First-principles data

- tetragonal FeCoPt(100) slab in I4mm, No. 107, 6.7 Å film: HSE06 (remark: doubtful: it includes the strain energy of another functional's geometry) surface energy 2.16 J/m2
- monoclinic Cs$_2$RbInI$_4$ in P2/m, No. 10, bromine dopant on an iodine site (next to 3 Cs, 1 In and 2 Rb), 1 in 16: MACE-MPA-0+D3(BJ) (machine-learned potential) substitution energy -0.45 eV
- hexagonal TiFe$_6$Sn$_6$ in P6/mmm, No. 191, neutral tin vacancy (site 1 of 3), 39-atom cell: r2SCAN+rVV10 (remark: not the ground state) density of states within about 0.4 eV of the Fermi level 0.529 states/eV per atom, spin polarisation near the Fermi level -22.77 %, net spin moment of the cell 47 μB, largest spin moment on one atom 2.742 μB
- triclinic BaAs$_2$Te$_2$Se$_6$ in P$\bar{1}$, No. 2: PBEsol formation energy -0.36 eV/atom
- orthorhombic Cs$_3$RbPd$_2$H$_4$ in Amm2, No. 38: SCAN calculated band gap 1.38 eV
- monoclinic FePSe in P2$_1$/c, No. 14: PBEsol (remark: doubtful: the gap is so narrow that the bands may be inverted) mean electron effective mass 1.95 m_e
- tetragonal NbWO$_4$ in I4$_1$md, No. 109, neutral tungsten vacancy, 36-atom cell, from the pure elements: rev-vdW-DF2 (remark: doubtful: it includes the strain energy of another functional's geometry) formation energy 1.27 eV
- BaSr4InAl5 in P-6m2, Sn substituting for Al (3-fold site), 1 in 20: HISS density of states within about 0.4 eV of the Fermi level 0.471 states/eV per atom
- L12 NbCo$_3$ in Pm$\bar{3}$m, No. 221: r2SCAN calculated band gap 0.00 eV
- tetragonal ZrNbO$_4$(110) slab in I4$_1$md, No. 109, 9.6 Å film: PBEsol ionization energy 4.20 eV
- orthorhombic MoCoSi in Pnma, No. 62: HSE06 density of states within about 0.4 eV of the Fermi level 0.497 states/eV per atom
- tetragonal HfNbIn in I4mm, No. 107: r2SCAN+D3(BJ) volume 20.1 Å³/atom
- triclinic HfTa$_2$Nb$_5$N$_8$ in P1, No. 1, neutral nitrogen vacancy (site 1 of 8), 32-atom cell: WC density of states within about 0.4 eV of the Fermi level 0.286 states/eV per atom
- Hf2CrN3 in P-3m1, Fe substituting for Cr, 1 in 8: HSE06 net spin moment of the cell 19.16 μB, largest spin moment on one atom 3.237 μB
- CaNiAgGe in P4/nmm: r2SCAN volume 19.7 Å³/atom
- tetradymite-type Bi$_2$Se$_2$Te, rhenium dopant on a bismuth site, 1 in 14: r2SCAN (remark: doubtful: the run may have ended in a false, metastable or unconverged electronic or spin state) calculated widest gap near the Fermi level 0.379 eV, calculated gap between filled and empty levels 0.000 eV; vs experiment: undoped Bi2Se2Te (alloy, R-3m): band gap 0.25 eV (ARPES at 10-80 K)
- Ir$_2$Co, slab cut parallel to the (110) plane, about 9 Å thick ({100} on the underlying cubic axes), with Rh for the outermost Co: WC net magnetic moment 0.21 μB/atom
- Rb2ZnGe in Cmcm, neutral Li interstitial, 32-atom cell: PBEsol (remark: doubtful) net spin moment of the cell 0.260 μB, largest spin moment on one atom 0.012 μB
- tetragonal CoPd$_3$ in P4/mmm, No. 123: LDA density of states within about 0.2 eV of the Fermi level 1.112 states/eV per atom, mean Fermi velocity 3.352 10⁵ m/s, spin polarisation near the Fermi level -49.93 %, largest spin moment on one atom 1.963 μB; vs experiment: CoPd3 (phase not stated): ordered moment 1.92 μB (for Co, neutron diffraction)
- Pd2Te3 in R-3m, neutral Te-on-Pd antisite, 35-atom cell, Te-rich: vdW-DF2 (remark: doubtful: it includes the strain energy of another functional's geometry) formation energy 2.21 eV
- TaAuAl in P4/nmm, (001) surface, 8.7 Å film: r2SCAN+SOC surface energy 1.14 J/m2
- monoclinic Ca$_2$Ir$_2$Al$_3$ in C2/m, No. 12, neutral iridium on the aluminum site (next to 3 Al and 3 Ir), 28-atom cell: optB88-vdW density of states within about 0.4 eV of the Fermi level 0.517 states/eV per atom
- orthorhombic Rb$_4$ICl$_7$ in Amm2, No. 38: HSE06 (remark: doubtful: the cell and its end members may not have kept one structure) energy of mixing from RbCl2 and RbI2 in the I4/mmm structure 52.05 meV/atom
- Hf5TaC6, (010) film, about 15 Å thick ({110} on the underlying cubic axes): PBEsol density of states within about 0.2 eV of the Fermi level 0.287 states/eV per atom
- geikielite (MgTiO$_3$), tellurium dopant on a magnesium site, 1 in 8: AM05 calculated widest gap near the Fermi level 2.204 eV, calculated gap between filled and empty levels 0.046 eV; vs experiment: undoped MgTiO3 (geikielite, R-3): band gap 3.7 eV
- triclinic CuC$_4$NH$_3$I in P$\bar{1}$, No. 2, 2D slab, 2 layers: rev-vdW-DF2 ionization energy 4.53 eV
- trigonal LaLuO$_3$(11$\bar{2}$0) slab in P3m1, No. 156, 7.5 Å film: AM05 ionization energy 3.90 eV
- hexagonal Li$_6$AgPdGa$_4$Al$_6$ in P$\bar{6}$2m, No. 189: PBEsol density of states within about 0.4 eV of the Fermi level 0.284 states/eV per atom, shear modulus (Hill average) 35.60 GPa, Young's modulus (Hill average) 90.61 GPa, elastic constant C11 150.8 GPa, elastic constant C12 37.08 GPa, elastic constant C13 30.88 GPa
- HfAuAg in I4mm, neutral Au vacancy, 27-atom cell: r2SCAN mean outward shift of the defect site's first shell of neighbours -0.043 Å, largest shift of a host atom 0.089 Å
- orthorhombic RbBaBr$_3$ in Pmmn, No. 59: r2SCAN+rVV10 calculated band gap 4.65 eV
- Cd3Zn5S4Se4 in P3m1, I substituting for Se (site 1 of 4), 1 in 12: r2SCAN+D3(BJ) calculated widest gap near the Fermi level 0.984 eV, calculated gap between filled and empty levels 0.000 eV
- triclinic Pd$_5$S$_2$ in P$\bar{1}$, No. 2, neutral palladium vacancy (3-fold site), 28-atom cell, S-rich: MS-B86bl (remark: doubtful: it includes the strain energy of another functional's geometry) formation energy 0.23 eV